Calculated properties

Tl2ZnSnSe4 (space group I-42m, #121) | HSE06 with spin-orbit coupling | theoretical band gap 0.71 eV
NaCr2O4 (space group C2/m, #12) | r2SCAN meta-GGA | volume 10.2 Å³/atom
SrGa3 (space group Cmcm, #63) | the RPA on formation and cohesion (on PBEsol's orbitals) | formation energy by the RPA -0.48 eV per atom | cohesive energy by the RPA 2.85 eV per atom
natisite-type Li2VSiO5 | DFT (PBE) | formation energy -2.48 eV/atom
LiCrTiO4 (space group P4122, #91) | r2SCAN+U | magnetic moment 0.00 μB/atom
Nb6Co16Si7 (space group Fm-3m, #225) | r2SCAN meta-GGA | density 8.10 g/cm³ | energy above competing phases -6 meV/atom | cohesive energy 5.53 eV/atom | states at Fermi level 0.63 per eV per atom
VFe (space group Cmmm, #65) | r2SCAN meta-GGA | shear modulus 87 GPa | Young's modulus 224 GPa [measured: VFe (Pm-3m): shear modulus 65.6 GPa (ultrasonic pulse-echo)]
RbBeP (space group C2/m, #12) | r2SCAN+rVV10 | density 2.87 g/cm³ | energy above competing phases -109 meV/atom | cohesive energy 3.34 eV/atom
CsSnCl3 (space group R3m) | r2SCAN meta-GGA | density 3.34 g/cm³ | energy above competing phases 23 meV/atom | cohesive energy 3.21 eV/atom [measured: CsSnCl3 (monoclinic, P21/c): density 3.46 g/cm³ (single crystal, X-ray density)]
CuCdO2Br (space group Cmcm, #63) | r2SCAN+rVV10 | theoretical band gap 0.79 eV
CaY3H5 (space group P4/nmm), no spin | DFT (PBE) | theoretical band gap 0.00 eV
NaTcO(AsO4) (space group Pnma) | r2SCAN meta-GGA | density 4.52 g/cm³ | energy above competing phases 51 meV/atom | cohesive energy 4.67 eV/atom
ScMgOsSn (space group F-43m, #216) | r2SCAN meta-GGA | magnetic moment 0.00 μB/atom
CuTaF8 (space group C2/m, #12) | r2SCAN meta-GGA | density 5.01 g/cm³ | energy above competing phases 120 meV/atom | cohesive energy 4.47 eV/atom
Cs2NiMnCl6 (space group P4/mmm, #123) | r2SCAN+U+rVV10 | volume 25.0 Å³/atom
KCaF3 (space group P4/mmm, #123) | r2SCAN meta-GGA | density 2.84 g/cm³ | cohesive energy 4.69 eV/atom [measured: KCaF3 (Pnma): density 2.67 g/cm³ (single crystal, laser host, lightly Yb-doped)]
Rb4RhO5 (space group I4, #79) | r2SCAN meta-GGA | theoretical least direct gap 0.68 eV
NaAgO (space group I4/mmm) | r2SCAN meta-GGA | density 4.77 g/cm³ | energy above competing phases -37 meV/atom | cohesive energy 3.17 eV/atom
Co3RuS8 (space group R-3, #148) | r2SCAN meta-GGA | magnetic moment 0.25 μB/atom
SrLaFeO4 (space group I4mm) | r2SCAN+U | density 6.04 g/cm³
Cu2ZnTiTe4 (space group I-42m, #121) | r2SCAN+rVV10 | density 5.75 g/cm³ | energy above competing phases 140 meV/atom | cohesive energy 3.47 eV/atom
Mg2PoTe (space group P-6m2) | HSE06 hybrid DFT | theoretical least direct gap 1.83 eV
AgBS2 (space group I-42d, #122) | an optimally tuned hybrid with spin-orbit coupling | theoretical band gap 3.16 eV
BiFeO3 (space group Cm, #8) | r2SCAN meta-GGA | lead of parallel spins over the best other order -208 meV per magnetic atom
UZrPN2 (space group P3m1, #156) | r2SCAN meta-GGA (remark: the magnetic order is undecided) | largest atomic moment 0.83 μB | magnetisation 0.00 T | size of the spin polarisation at Fermi level 0.0 % | lead of parallel spins over the best other order -1 meV per magnetic atom
LiEuCl3 (space group Cmcm, #63) | r2SCAN+rVV10 | density 4.09 g/cm³ | energy above competing phases 9 meV/atom | cohesive energy 4.13 eV/atom
Li3TaO4 (space group I-42m) | r2SCAN meta-GGA | theoretical band gap 5.96 eV [measured: Li3TaO4 (alloy, Fm-3m): band gap 4.65 eV]
CoMnO2 (space group Pna21, #33) | r2SCAN+U | magnetic moment 0.50 μB/atom
MoCl2 (space group C2/m, #12) | r2SCAN+U+rVV10 | density 3.83 g/cm³ | energy above competing phases 140 meV/atom [measured: MoCl2 (Cmce): density 3.71 g/cm³ (given as specific gravity)]
spinel Lu2CdSe4, gap: HSE06, wavelength: 589, thickness: 500 | r2SCAN+rVV10 with independent particles and HSE06's gap, at long wavelengths | long-wave refractive index by independent particles 2.53 | long-wave birefringence by independent particles 0.000
ThCl2F2 (space group P21/m, #11) | r2SCAN+rVV10 | shear modulus 15.3 GPa | Young's modulus 40.4 GPa
Tl2ZrF6 (space group P-3m1, #164) | r2SCAN meta-GGA | formation energy -3.14 eV/atom